DFT results

Formula	Symmetry	Case	lab value	Functional	Incompressibility [GPa]
LaB12Si	P4/mmm	-	-	SevenNet-l3i5 (machine-learned potential)	163
ordered Ta0.5Nb0.5Si	Immm	-	-	PET-OMat-S (machine-learned potential)	165
HgZnSe2	P3m1	-	-	DFT (PBEsol)	56
ordered Cd0.75Zn0.25Te	P-43m	-	-	PBEsol+D3(BJ)	49
ordered PbHf0.5Ti0.5O3	R3m	-	-	DFT (PBEsol)	140
SnSrHf2O6	P4/mmm	at 3 GPa	-	PET-OMat-S (machine-learned potential)	177
ordered Ta1.5Nb1.5Pb	Pmm2	-	-	MACE-MPA-0 (machine-learned potential)	156
zinc-blende CdSe	F-43m	on the lattice of HgSe	unstrained CdSe (P63mc): bulk modulus 55 GPa	MACE-MPA-0 (machine-learned potential)	35
theta-TaN	P-6m2	-	bulk modulus 369 GPa (powder, synchrotron XRD in a diamond anvil cell to 41 GPa)	DFT (PBEsol)	365
Ti2N2O	Cmc21	-	-	DFT (PBEsol)	104
ScAlO3	C2/m	-	ScAlO3 (GdFeO3-type perovskite, Pnma): bulk modulus 218 GPa (isothermal, from high-pressure compression)	MACE-MPA-0 (machine-learned potential)	160
PdAg3Co2Sn2	Pm	-	-	PET-OMat-S (machine-learned potential)	99